GaAl [Pm], Zn substituting for Al (next to 8 Al and 4 Ga), 1 in 16 | DFT (r2SCAN) (remark: doubtful) | substitutional energy: 0.1 eV
Al6 As2 P1 Sb3 [P31m] | MACE-MPA-0 (machine-learned potential) | bulk modulus B: 65 GPa
zinc-blende aluminium nitride (110) surface, 15.5 Å thick film | DFT-PBEsol | ionization energy: 5.7 eV; vs measured: AlN (P63mc): ionisation energy 9.5 eV (air-exposed epitaxial film, unchanged after sputter and anneal, synchrotron ARUPS)
Ge3 Si2 Sn1 (010) surface [Imm2], 6.1 Å film with H-terminated surfaces | DFT-PBEsol | electron affinity: 3.4 eV
Al4 Cd2 S1 Se7 [R3m] | DFT (LDA) | electron band mass: 0.12 mₑ
Ga2AlN3 [P3m1], (11-20) surface, 8.0 Å film | hybrid DFT (HSE06) | computed band-gap energy: 2.8 eV; vs measured: Ga2AlN3 (alloy, P63mc): band gap 4.09 eV (film, photoluminescence peak)
WPtTe4 [P21/m] | DFT (LDA) | density of states N(E) averaged over approximately E_F ± 0.4 eV: 0.443 states/eV per atom
zirconium(IV) oxide (100) surface [P4₂/nmc], 5.4 Å thick film | DFT-PBEsol | electron affinity: 2.4 eV; vs measured: ZrO2 (phase not stated): electron affinity 2.4 eV
Al1 In1 N4 Sc2 [C2/m] | PET-OMAD-S (machine-learned potential) (remark: without LO-TO splitting) | highest phonon wavenumber at q = 0 (without LO–TO splitting): 648 cm^-1
Al1 As2 Ga2 Sb1 (112̄0) surface [P3m1], 8.2 Å thick film | DFT (LDA) | electron affinity: 4.3 eV
Fe1 Mn1 Ni1 (112̄0) surface [P3m1], 4.9 Å thick film | MACE-MPA-0 (machine-learned potential) | surface formation energy: 2.4 J/m2
Al1 Ga1 In1 N3 [P2₁] | HSE06@PBE | computed band-gap energy: 2.9 eV
Sn3Si5 [P3m1], Ga substituting for Si (site 4 of 5), 1 in 20 | DFT (LDA) (remark: doubtful: it includes the strain energy of another functional's geometry) | substitutional energy: 0.0 eV
InAlS3 [R32] | DFT (r2SCAN) (remark: doubtful: it includes the strain energy of another functional's geometry) | formation energy from the elements: -1.0 eV per atom
C1 Ge1 Si2 (112̄0) surface [R3m], 6.9 Å thick film | SevenNet-l3i5 (machine-learned potential) | surface formation energy: 0.8 J/m2
InGaP2 [P3m1], neutral P vacancy (site 1 of 6), 36-atom cell | DFT-PBE (remark: doubtful) | net magnetic moment of the simulation cell (spin only): 0.384 Bohr magnetons | highest spin moment of any atom: 0.027 Bohr magnetons
In1 N3 Sc2 (001) surface [Immm], 19.4 Å thick film | PET-OMAD-S (machine-learned potential) | surface formation energy: 2.7 J/m2
VTaSe4 [P-6m2], neutral Se vacancy (next to 3 V), 24-atom cell | PBE+D3(BJ) | mean radial displacement of the defect's first coordination shell (positive outward): 0.272 Å | largest host-atom relaxation distance: 0.721 Å
YCuCoP2 [I-4m2], (100) surface, 7.7 Å film | DFT-PBEsol (remark: doubtful: it includes the strain energy of another functional's geometry) | surface formation energy: 1.7 J/m2
Ge1 S4 Zn2 (101) surface [I4̄2m], 14.0 Å thick film | DFT-PBE | computed minimum direct energy gap: 2.573 eV
ordered Ga₀.₂Al₀.₈P (112̄0) surface [R3m], 3.9 Å thick film | SCAN | electron affinity: 3.7 eV
Al1 As2 Ga2 N1 (100) surface [Imm2], 3.7 Å thick film | PET-OMat-S (machine-learned potential) | surface formation energy: 0.5 J/m2
NaCl-type scandium monoantimonide (001) surface, 11.8 Å thick film | RPBE | density of states N(E) averaged over approximately E_F ± 0.2 eV: 0.154 states/eV per atom
WC-type zirconium monotelluride (112̄0) surface, 15.2 Å thick film | DFT-PBEsol (remark: doubtful: it includes the strain energy of another functional's geometry) | surface formation energy: 1.3 J/m2
Si3C2Sn [Cm] | DFT (r2SCAN) | average nearest-neighbor distance around C (CN = 4): 1.930 Å
scandium sesquioxide [R3̄c], point defect Pb_Sc, 6.25% Pb-doped | DFT-PBE | net magnetic moment of the simulation cell (spin only): 1 Bohr magnetons | highest spin moment of any atom: 0.140 Bohr magnetons
HfTiC2 [P4/mmm] | PET-MAD-S 1.6 (machine-learned potential) (remark: without LO-TO splitting) | highest phonon wavenumber at q = 0 (without LO–TO splitting): 640 cm^-1
Al5 Cr1 [P6₃22] | DFT-PBE | unit-cell parameter a: 4.829 Å | c: 8.756 Å
Al3 Bi2 Sb1 V3 [C2] | DFT-PBE | density of states N(E) averaged over approximately E_F ± 0.4 eV: 0.617 states/eV per atom | spin polarization near the Fermi level: 11.19 % | highest spin moment of any atom: 0.681 Bohr magnetons | E_mix (ref. VAlBi and VAlSb, both P3112): 6.788 meV/atom
Al1 Cu3 In2 O6 (100) surface [C2/m], 21.4 Å thick film | DFT-PBE | ionization energy: 5.7 eV
InGa2P2As, (100) film, about 8 Å thick (on the ordered crystal's own axes) | DFT-PBE | ionization energy: 5.1 eV
Co2 Fe3 Ni1 [P4/mmm] | DFT-PBEsol | density of states N(E) averaged over approximately E_F ± 0.4 eV: 1.045 states/eV per atom | spin polarization near the Fermi level: -70.38 % | highest spin moment of any atom: 2.705 Bohr magnetons